Task: estimate the HSE06 hybrid DFT result for In2SnF4 [I4/mmm] (using the In2PbF4 cell parameters) (remark: doubtful: a control may not isolate what it is meant to, or may not be quite as described).
Answer: calculated energy gap 1.84 eV

Q: What does HSE06 hybrid DFT give for B2NAs [Pmn21]?
A: The calculated energy gap is 0.50 eV.

Task: estimate the HSE06 hybrid DFT result for LiNbO3-type ZnGeO3 [R3c].
Answer: calculated energy gap 3.68 eV

Task: estimate the HSE06+D3(BJ) result for Hf3SSe3Te2 [P3m1].
Answer: calculated energy gap 0.00 eV

In the lab, unstrained WMoS4 (alloy, P63/mmc) shows a band gap of 1.4 eV (photoluminescence at ambient conditions).
Task: estimate the HSE06+D3(BJ) result for WMoS4 [P-6m2] (-3% uniaxial strain along [11-20], other dimensions held).
Answer: calculated energy gap 1.50 eV

Task: estimate the r2SCAN+SOC result for Ti4W3Al [Pmmm].
Answer: calculated energy gap 0.00 eV

Task: estimate the HISS result for Mg2La4TlGaN2 [I4/mmm].
Answer: calculated energy gap 0.00 eV

Task: estimate the r2SCAN meta-GGA result for CdSnS2 [P4/mmm] (using the CdPbS2 cell parameters).
Answer: calculated energy gap 0.00 eV

Q: What does r2SCAN meta-GGA give for ilmenite TiNiO3 [R-3] (remark: not the ground state; doubtful: two programs disagree under PBEsol)?
A: The calculated energy gap is 2.16 eV.

Experimentally, unstrained MgTe (zincblende, F-43m) has a band gap of 3.4 eV (direct, low temperature).
Q: What does HSE06 hybrid DFT give for magnesium telluride (MgTe) [F-43m] (+1.6% (001) biaxial strain, out-of-plane dimension fixed)?
A: The calculated energy gap is 3.08 eV.

Task: estimate the GLLB-SC result for CsYHgF6 [P312] (-1% uniaxial strain along [0001]).
Answer: calculated energy gap 6.59 eV

Task: estimate the HSE06 hybrid DFT result for CsCo2P2 [I4/mmm] (ε_[001] = -1.6%, uniaxial).
Answer: calculated energy gap 0.00 eV

Task: estimate the DFT-LDA result for Sc2InAl2N5 [R3m].
Answer: calculated energy gap 0.77 eV

Task: estimate the r2SCAN meta-GGA result for PtRh [Pmmn].
Answer: calculated energy gap 0.00 eV

Task: estimate the rev-vdW-DF2 result for Mg2Zr2Ag [I4/mmm].
Answer: calculated energy gap 0.00 eV

Q: What does HSE06 hybrid DFT give for RaMg2Se3 [Immm]?
A: The calculated energy gap is 2.67 eV.

Q: What does HSE06 hybrid DFT give for Cr3N [P6322]?
A: The calculated energy gap is 0.00 eV.

Task: estimate the HSE12 result for VRh3 [Pm-3m] (ε_[111] = +1.5%, uniaxial).
Answer: calculated energy gap 0.00 eV

In experiments on unstrained SrNbNO2 (perovskite), the optical gap is 1.8 eV.
Task: estimate the EV93 result for SrNbNO2 [I4cm] (+0.5% uniaxial strain along [110]).
Answer: calculated energy gap 1.56 eV

Task: estimate the GW (G₀W₀@r2SCAN) result for Ca3Ga2As4 [C2/c].
Answer: calculated energy gap 1.44 eV

Q: What does r2SCAN+rVV10 give for TaAuAl [P63/mmc]?
A: The calculated energy gap is 0.00 eV.

Task: estimate the HSE06 hybrid DFT result for AlInPSb [Cm].
Answer: calculated energy gap 1.28 eV

Task: estimate the DFT-LDA result for Ni3Cu2Ge [Cmmm].
Answer: calculated energy gap 0.00 eV

Measurements on unstrained CsF (Fm-3m) find a band gap of 9.9 eV.
Task: estimate the GW (G₀W₀@PBE) result for rock-salt CsF [Fm-3m] (+1.6% uniaxial strain along [001], other dimensions held).
Answer: calculated energy gap 8.15 eV